{"formula": "ZnMgO₂", "sg": "#166", "case": "-2% axial strain in the [1-100] direction", "xc": "DFT (PBEsol)", "c [Å]": 14.69, "D_calc [g cm⁻³]": 5.343, "average nearest-neighbor distance [Å]": 2.082, "shortest O–X distance (X in the first shell) [Å]": 2.075, "maximum distance from O to its first-shell neighbors [Å]": 2.153, "⟨ε_⊥⟩ [%]": 0.566}
{"formula": "Zr₂TiHfO₈", "sg": "#121", "case": "(100)-plane biaxial strain: +1%", "xc": "DFT (PBEsol)", "c [Å]": 10.44, "D_calc [g cm⁻³]": 6.767, "average nearest-neighbor distance [Å]": 1.979, "shortest Ti–X distance (X in the first shell) [Å]": 1.855, "maximum distance from Ti to its first-shell neighbors [Å]": 1.855, "out-of-plane strain normal to (100) [%]": -0.634}
{"formula": "Ti₂ZrN₃", "sg": "#139", "case": "-3% axial strain in the [100] direction", "xc": "DFT (PBEsol)", "c [Å]": 13.05, "D_calc [g cm⁻³]": 6.268, "average nearest-neighbor distance [Å]": 2.082, "shortest Zr–X distance (X in the first shell) [Å]": 2.157, "maximum distance from Zr to its first-shell neighbors [Å]": 2.218, "⟨ε_⊥⟩ [%]": 0.770}
{"formula": "RuSnAs₂", "sg": "#160", "case": "external pressure of 0.5 GPa", "xc": "DFT (PBEsol)", "remark": "doubtful", "c [Å]": 20.11}
{"formula": "Hf₂GeSiO₈", "sg": "#82", "case": "(110)-plane biaxial strain: +1.5%", "xc": "DFT (PBE)", "c [Å]": 10.72, "D_calc [g cm⁻³]": 7.786, "average nearest-neighbor distance [Å]": 1.799, "shortest Ge–X distance (X in the first shell) [Å]": 1.790, "maximum distance from Ge to its first-shell neighbors [Å]": 1.797, "out-of-plane strain normal to (110) [%]": -1.111}
{"formula": "SnGeSe₂", "sg": "#166", "case": "+3.6% axial strain in the [11-20] direction", "xc": "DFT (PBEsol)", "c [Å]": 19.75, "D_calc [g cm⁻³]": 5.997, "average nearest-neighbor distance [Å]": 2.840, "shortest Se–X distance (X in the first shell) [Å]": 2.805, "maximum distance from Se to its first-shell neighbors [Å]": 2.969, "⟨ε_⊥⟩ [%]": -1.068}
{"formula": "zircon-type yttrium orthoarsenate", "case": "-0.8% axial strain in the [100] direction", "xc": "DFT (PBE)", "c [Å]": 6.375, "D_calc [g cm⁻³]": 4.678, "average nearest-neighbor distance [Å]": 1.816, "shortest Y–X distance (X in the first shell) [Å]": 2.303, "maximum distance from Y to its first-shell neighbors [Å]": 2.435, "⟨ε_⊥⟩ [%]": 0.139, "expt.": "unstrained YAsO4 (chernovite, I41/amd): a = 7.039, c = 6.272 Å (single crystal), density 4.866 g/cm³ (single crystal, calculated from X-ray cell)"}
{"formula": "rhombohedral double perovskite TaBiBa₂O₆", "case": "(10-10)-plane biaxial strain: +0.8%", "xc": "DFT (PBEsol)", "c [Å]": 14.77, "shortest O–X distance (X in the first shell) [Å]": 1.996, "maximum distance from O to its first-shell neighbors [Å]": 2.001}
{"formula": "rutile titanium(IV) oxide", "sg": "#136", "case": "(100)-plane biaxial strain: -1.2%", "xc": "DFT (PBEsol)", "c [Å]": 2.907, "D_calc [g cm⁻³]": 4.309, "average nearest-neighbor distance [Å]": 1.935, "shortest O–X distance (X in the first shell) [Å]": 1.935, "maximum distance from O to its first-shell neighbors [Å]": 1.979, "out-of-plane strain normal to (100) [%]": 1.524, "expt.": "unstrained TiO2 (rutile, P42/mnm): a = 4.594, c = 2.962 Å, density 4.2 g/cm³ (293 K)"}
{"formula": "NiCo₂Fe", "sg": "#123", "case": "+2% axial strain in the [100] direction", "xc": "DFT-LDA", "c [Å]": 3.409, "D_calc [g cm⁻³]": 9.454, "average nearest-neighbor distance [Å]": 2.412, "shortest Fe–X distance (X in the first shell) [Å]": 2.412, "maximum distance from Fe to its first-shell neighbors [Å]": 2.447, "⟨ε_⊥⟩ [%]": -0.752}
{"formula": "MoW₃", "sg": "#166", "case": "(11-20)-plane biaxial strain: +1.2%", "xc": "r2SCAN meta-GGA", "c [Å]": 2.783, "D_calc [g cm⁻³]": 16.66, "average nearest-neighbor distance [Å]": 2.736, "shortest Mo–X distance (X in the first shell) [Å]": 2.736, "maximum distance from Mo to its first-shell neighbors [Å]": 2.783, "out-of-plane strain normal to (11-20) [%]": -0.973}
{"formula": "AuPb2", "sg": "I4/mcm", "xc": "DFT (PBEsol)", "remark": "doubtful", "c [Å]": 5.637, "expt.": "a = 7.31, c = 5.644 Å (Fe2B type)"}
{"formula": "14H-carborundum", "sg": "#156", "case": "(10-10)-plane biaxial strain: -1.5%", "xc": "DFT (PBE)", "c [Å]": 34.90, "D_calc [g cm⁻³]": 3.252, "average nearest-neighbor distance [Å]": 1.876, "shortest C–X distance (X in the first shell) [Å]": 1.875, "maximum distance from C to its first-shell neighbors [Å]": 1.891, "out-of-plane strain normal to (10-10) [%]": 0.509, "expt.": "unstrained SiC (4H, P63mc): density 3.21 g/cm³; unstrained SiC (P3m1): a = 3.08, c = 35.277 Å (diffraction)"}
{"formula": "Pb₂SnCdLi₂", "sg": "#160", "xc": "DFT (PBEsol)", "remark": "doubtful", "c [Å]": 21.72}
{"formula": "Tl₃SbS₃", "sg": "#160", "case": "+1.5% axial strain in the [11-20] direction", "xc": "DFT (PBEsol)", "c [Å]": 7.322, "D_calc [g cm⁻³]": 7.331, "average nearest-neighbor distance [Å]": 2.685, "shortest Sb–X distance (X in the first shell) [Å]": 2.455, "maximum distance from Sb to its first-shell neighbors [Å]": 2.458, "⟨ε_⊥⟩ [%]": -0.434, "expt.": "unstrained Tl3SbS3 (R3m): a = 9.519, c = 7.364 Å (diffraction)"}
{"formula": "delafossite CuPrO₂", "case": "-2% axial strain in the [1-100] direction", "xc": "DFT (PBE)", "c [Å]": 17.20, "D_calc [g cm⁻³]": 5.698, "average nearest-neighbor distance [Å]": 1.960, "shortest O–X distance (X in the first shell) [Å]": 1.823, "maximum distance from O to its first-shell neighbors [Å]": 1.823, "⟨ε_⊥⟩ [%]": 0.652, "expt.": "unstrained CuPrO2 (R-3m): a = 3.75, c = 17.09 Å (diffraction)"}
{"formula": "AuCoFe₂", "sg": "#123", "case": "(110)-plane biaxial strain: -4.5%", "xc": "DFT (PBE)", "remark": "doubtful", "c [Å]": 5.366}
{"formula": "InPO₃", "sg": "#160", "case": "+1.5% axial strain in the [11-20] direction", "xc": "rev-vdW-DF2", "c [Å]": 6.779, "D_calc [g cm⁻³]": 5.353, "average nearest-neighbor distance [Å]": 1.681, "shortest P–X distance (X in the first shell) [Å]": 1.541, "maximum distance from P to its first-shell neighbors [Å]": 1.544, "⟨ε_⊥⟩ [%]": -0.319}
{"formula": "BaSrTi₂O₆ (BST 50/50)", "sg": "#25", "xc": "DFT (PBE)", "remark": "doubtful", "c [Å]": 4.102}
{"formula": "AuCuGe2", "sg": "P-3m1", "case": "+1% biaxial strain in the (10-10) plane", "xc": "DFT (PBE)", "c [Å]": 5.319, "D_calc [g cm⁻³]": 9.321, "average nearest-neighbor distance [Å]": 2.586, "shortest Ge–X distance (X in the first shell) [Å]": 2.561, "maximum distance from Ge to its first-shell neighbors [Å]": 2.738, "out-of-plane strain normal to (10-10) [%]": -1.227}
{"formula": "Ni₂FeMn", "sg": "#119", "case": "-0.75% axial strain in the [100] direction", "xc": "DFT (PBEsol)", "remark": "not the ground state; doubtful: the cells may be in different spin or electronic states, so their differences needn't come from the stated change", "c [Å]": 7.358, "D_calc [g cm⁻³]": 8.487, "average nearest-neighbor distance [Å]": 2.464, "shortest Mn–X distance (X in the first shell) [Å]": 2.464, "maximum distance from Mn to its first-shell neighbors [Å]": 2.547, "⟨ε_⊥⟩ [%]": 4.730}
{"formula": "Ti₃Sr₄O₁₀", "sg": "#139", "case": "+1.6% axial strain in the [100] direction", "xc": "DFT (PBEsol)", "c [Å]": 27.92, "D_calc [g cm⁻³]": 5.068, "average nearest-neighbor distance [Å]": 2.100, "shortest O–X distance (X in the first shell) [Å]": 1.935, "maximum distance from O to its first-shell neighbors [Å]": 1.978, "⟨ε_⊥⟩ [%]": -0.356, "expt.": "unstrained Ti3Sr4O10 (Ruddlesden-Popper, I4/mmm): a = 3.9, c = 28.1 Å"}
{"formula": "Hg₄SSeTe₂", "sg": "#160", "xc": "DFT (PBE)", "remark": "doubtful", "c [Å]": 44.35}
{"formula": "PbSi5C6", "sg": "P3m1", "case": "-1.6% biaxial strain in the (10-10) plane", "xc": "DFT (PBEsol)", "c [Å]": 15.50, "D_calc [g cm⁻³]": 5.200, "average nearest-neighbor distance [Å]": 1.881, "shortest C–X distance (X in the first shell) [Å]": 1.809, "maximum distance from C to its first-shell neighbors [Å]": 1.932, "out-of-plane strain normal to (10-10) [%]": 0.667}